Calculated properties

[BLYP] chalcopyrite AgGaSe2: lattice parameter a = 6.180 Å, unit cell dimension c = 11.522 Å [experiment: a = 5.985, c = 10.9 Å (chalcopyrite, 298 K)]
[PBE+D3] Tm2CdS4 thiospinel: lattice parameter a = 11.056 Å [experiment: a = 11.1 Å (spinel)]
[optB86b-vdW] trigonal Cd2 Sb2 Sr1 (P-3m1): lattice parameter a = 4.742 Å, unit cell dimension c = 7.772 Å [experiment: a = 4.709, c = 7.822 Å (diffraction)]
[optB88-vdW] AgInTe2 (I-42d): lattice parameter a = 6.551 Å, unit cell dimension c = 12.944 Å [experiment: a = 6.42, c = 12.59 Å (chalcopyrite, 298 K)]
[DFT-r2SCAN] epsilon-Cu3Sn (Cmcm): lattice parameter a = 5.482 Å, b lattice parameter = 47.904 Å, unit cell dimension c = 4.274 Å [experiment: a = 5.52, b = 47.79, c = 4.333 Å (293 K, diffraction, on the paper's own axes)]
[BEEF-vdW] Na2O (Fm-3m): lattice parameter a = 5.620 Å [experiment: a = 5.561 Å (antifluorite)]
[PBE+D3] half-Heusler GdPdBi: lattice parameter a = 6.680 Å [experiment: a = 6.68 Å (single crystal, XRD on crystal facets)]
[vdW-DF-cx] monoclinic O4 Os1 (C2/c): lattice parameter a = 9.718 Å, b lattice parameter = 4.636 Å, unit cell dimension c = 8.886 Å, crystallographic angle β = 116.75 deg
[r2SCAN+rVV10] huanzalaite (MgWO4): lattice parameter a = 4.668 Å, b lattice parameter = 5.666 Å, unit cell dimension c = 4.910 Å, crystallographic angle β = 90.44 deg [experiment: a = 4.688 Å (single crystal, 293 K, single-crystal X-ray diffraction, on the paper's own axes)]
[r2SCAN+D4] L12 PdCu3: lattice parameter a = 3.658 Å [experiment: a = 3.662 Å (α', ordered Cu3Au type)]
[LAK] CsSnI3 (Pnma) (remark: it relaxed far from the starting structure): lattice parameter a = 9.094 Å, b lattice parameter = 12.553 Å, unit cell dimension c = 8.539 Å [experiment: a = 10.35, b = 4.763, c = 17.684 Å (300 K, diffraction, on the paper's own axes)]
[DFT-PBEsol] K2NiF4-type Sr2TiO4: lattice parameter a = 3.872 Å, unit cell dimension c = 12.489 Å [experiment: a = 3.884, c = 12.6 Å (diffraction)]
[DFT (LDA)] CuAl2O4 spinel: lattice parameter a = 7.992 Å [experiment: a = 8.09 Å (H1_1 (spinel type), diffraction)]
[optB88-vdW] wurtzite CdS (P63mc): lattice parameter a = 4.178 Å, unit cell dimension c = 6.811 Å [experiment: a = 4.14, c = 6.75 Å (wurtzite)]
[DFT-PBEsol] Cr5Ge3 (I4/mcm): lattice parameter a = 9.199 Å, unit cell dimension c = 4.645 Å [experiment: a = 9.41, c = 4.78 Å (tetragonal)]
[PBE+D3] wurtzite CdSe (P63mc): lattice parameter a = 4.322 Å, unit cell dimension c = 7.062 Å [experiment: a = 4.3 Å (hexagonal, point group 6mm, single crystal)]
[r2SCANh] C15 Laves phase CeIr2: lattice parameter a = 7.634 Å [experiment: a = 7.571 Å (C15 Cu2Mg type)]
[r2SCAN0] D022 TaAl3 (I4/mmm): lattice parameter a = 3.820 Å, unit cell dimension c = 8.490 Å [experiment: a = 3.851, c = 8.558 Å (D0_22)]
[BEEF-vdW] rock salt CdO: lattice parameter a = 4.794 Å [experiment: a = 4.7 Å]
[BLYP] chalcocyanite (CuSO4): lattice parameter a = 8.482 Å, b lattice parameter = 6.987 Å, unit cell dimension c = 5.189 Å [experiment: a = 8.409, b = 6.709, c = 4.833 Å (crystal structure refinement, on the paper's own axes)]
[DFT (LDA)] tetragonal Ce1 Ru2 Si2 (I4/mmm): lattice parameter a = 4.129 Å, unit cell dimension c = 9.533 Å [experiment: a = 4.197, c = 9.797 Å (body-centred tetragonal ThCr2Si2 type, diffraction)]
[DFT-PBE] rhombohedral S (remark: it relaxed far from the starting structure): lattice parameter a = 10.996 Å, unit cell dimension c = 5.722 Å [experiment: a = 10.766, c = 4.225 Å (rhombohedral S6 (cyclo-S6), single crystal, 183 K, X-ray diffraction)]
[MS2] orthorhombic Mo2C: lattice parameter a = 4.723 Å, b lattice parameter = 6.024 Å, unit cell dimension c = 5.188 Å [experiment: a = 4.731 Å (powder XRD, on the paper's own axes)]
[r2SCAN0] tetragonal Au2 Sc1 (I4/mmm): lattice parameter a = 3.515 Å, unit cell dimension c = 8.797 Å [experiment: a = 3.508, c = 8.725 Å (MoSi2 type)]
[r2SCAN+rVV10] triclinic Au2 K2 S4 Sn1 (P-1): lattice parameter a = 7.241 Å, b lattice parameter = 8.152 Å, unit cell dimension c = 9.040 Å, α = 72.48 deg, crystallographic angle β = 82.68 deg, lattice angle γ = 69.03 deg
[RPBE] monoclinic Hg2 O4 S1 (P2/c): lattice parameter a = 6.391 Å, b lattice parameter = 5.064 Å, unit cell dimension c = 9.550 Å, crystallographic angle β = 87.02 deg [experiment: a = 6.28, b = 4.427, c = 8.367 Å (X-ray diffraction, on the paper's own axes)]
[r2SCAN+D3] ilmenite NiTiO3 (R-3): lattice parameter a = 5.013 Å, unit cell dimension c = 13.674 Å [experiment: a = 5.037, c = 13.803 Å (diffraction)]
[PBE+D3] Cr2GaC (P63/mmc): lattice parameter a = 2.843 Å, unit cell dimension c = 12.415 Å [experiment: a = 2.885, c = 12.606 Å (295 K, powder XRD)]
[r2SCANh] tetragonal TlInSe2 (I4/mcm): lattice parameter a = 8.170 Å, unit cell dimension c = 6.892 Å [experiment: a = 8.064, c = 6.833 Å (diffraction)]
[HSEsol] monoclinic B1 Li1 O3 Sr1 (P21/c): lattice parameter a = 6.465 Å, b lattice parameter = 6.617 Å, unit cell dimension c = 7.675 Å, crystallographic angle β = 123.20 deg [experiment: a = 6.476, b = 6.684 Å (diffraction, on the paper's own axes)]
[DFT-PBEsol] hexagonal B1 Fe2 O12 P3 (P63/m): lattice parameter a = 8.056 Å, unit cell dimension c = 7.439 Å [experiment: a = 8.031, c = 7.409 Å (293 K, diffraction)]
[B3LYP] hexagonal B4 Re1 (P63/mmc): lattice parameter a = 2.944 Å, unit cell dimension c = 10.802 Å [experiment: a = 2.93, c = 10.815 Å (hexagonal, puckered boron layers linked by B2 dumbbells, 300 K, synchrotron powder XRD)]